{"compound": "CdCu2SnSr", "space_group": "Cm, monoclinic", "system": "spin-restricted", "method": "r²SCAN", "shear modulus G [GPa]": 19.8, "elastic modulus (E) [GPa]": 53.3}
{"compound": "Be2CdSe3", "space_group": "Fdd2, orthorhombic", "method": "HSE06, with r²SCAN's spin-orbit correction", "calculated band gap Eg in the photovoltaic cell [eV]": 3.29}
{"compound": "Y2CTe", "space_group": "R-3m", "method": "r²SCAN", "bulk modulus K [GPa]": 91}
{"compound": "Na4O4Sn", "space_group": "P-1, triclinic", "method": "r²SCAN", "cell volume per atom [Å³ per atom]": 14.8, "experiment": "volume = 15.05 Å³/atom (293 K, diffraction)"}
{"compound": "F2OV", "space_group": "I4cm, tetragonal", "method": "HSE", "enthalpy of formation [eV per atom]": -2.98}
{"compound": "Se2Zn", "space_group": "P-42_1m, tetragonal", "method": "HSE", "calculated band gap [eV]": 1.93}
{"compound": "O6Ta2Zn", "space_group": "Imm2, orthorhombic", "method": "r²SCAN", "magnetic moment per atom [μB/atom]": 0.00}
{"compound": "NiAs-type STi", "method": "r²SCAN", "enthalpy of formation [eV per atom]": -1.59, "experiment": "formation enthalpy = -271.96 kJ/mol, or -1.4093 eV/atom (NiAs type, 298 K)"}
{"compound": "ClTe", "space_group": "C2/m, monoclinic", "method": "r²SCAN+rVV10", "bulk modulus K [GPa]": 19}
{"compound": "LaAgNb2O7", "space_group": "I-4m2", "system": "(001) surface", "method": "r²SCAN", "E_vac − E_VBM [eV]": 6.09}
{"compound": "B2FeIr5Sc2", "space_group": "P4/mbm, tetragonal", "method": "r²SCAN", "shear modulus G [GPa]": 117, "elastic modulus (E) [GPa]": 304}
{"compound": "NiTc(112)", "space_group": "I4_1/amd, tetragonal", "system": "spin-restricted", "method": "r²SCAN", "surface energy per unit area [J/m²]": 2.51}